Ba2SrSb2 in P-3m1
functional: PET-OMat-S (machine-learned potential)
ΔE_f: -0.99 eV atom⁻¹

ScSeF in P63mc
functional: GGA-PBEsol
remark: without LO-TO splitting
highest Γ-point phonon frequency: 361 1/cm

argyrodite Li6PO5Cl
functional: sX-LDA
calculated VBM–CBM gap: 6.77 eV

Co4RhNiAl6 in Imm2, +1% uniaxial deformation along [001], cell otherwise fixed
functional: PET-OMat-S (machine-learned potential)
energy relative to the unstrained structure: 1.144 meV per atom
axial stress under uniaxial loading (tensile positive): 2.999 GPa

BiPTe3 in R3m
functional: r²SCAN+D3(BJ)
ΔE_f: 0.01 eV atom⁻¹

LiAg2VS3Se in Cm
functional: GGA-PBEsol
wavenumber of the lowest-lying optical phonon at the Brillouin zone centre (negative if imaginary): 47.27 1/cm

Sr2MnWO6 in P21/c
functional: HSE
remark: not the ground state
V/N: 12.9 A^3/atom
experiment: volume 12.92 Å³/atom (diffraction)

Nb4N3 in Cmmm
functional: GGA-PBEsol
ΔE_f: -1.16 eV atom⁻¹

Ga2AlP3 in Cm
functional: WC
V/N: 20.6 A^3/atom

Sc3In5 in Cmmm
functional: GGA-PBEsol
ΔE_f: -0.44 eV atom⁻¹

LiHTe in Pmc21, +2.25% biaxial strain in (100), no Poisson relaxation
functional: HSE06@PBE
calculated VBM–CBM gap: 2.83 eV

Rb2MoOCl5 in I4mm, -1% biaxial strain parallel to (110)
functional: OFR2
remark: doubtful
electron effective mass m*: 2.03 m0

BaMg2Si2O7 in C2/c, +2% uniaxial deformation along [100], cell otherwise fixed
functional: HSE
calculated VBM–CBM gap: 6.33 eV

wolframite InTaO4
functional: r²SCAN+rVV10
remark: doubtful: it includes the strain energy of another functional's geometry
ΔE_f: -2.71 eV atom⁻¹

Ru3Pd3Al5Sn in Cmm2, -1% biaxial strain parallel to (001)
functional: GGA-PBEsol
density of states N(E) averaged over approximately E_F ± 0.4 eV: 0.271 states/eV per atom
energy relative to the unstrained structure: 2.906 meV per atom
half-trace of the in-plane stress tensor (compression negative): -3.223 GPa

V2WMn2 in R-3m
functional: r²SCAN
V/N: 12.6 A^3/atom